First-principles data

HSE06@PBE run on Sn3N4 [I-43d] finished: calculated VBM–CBM gap = 1.0 eV [experiment: Sn3N4 (Fd-3m): band gap 1.6 eV (powder, soft X-ray absorption and emission spectroscopy)]
WC run on PbTiO3 [P4mm] finished: calculated VBM–CBM gap = 1.6 eV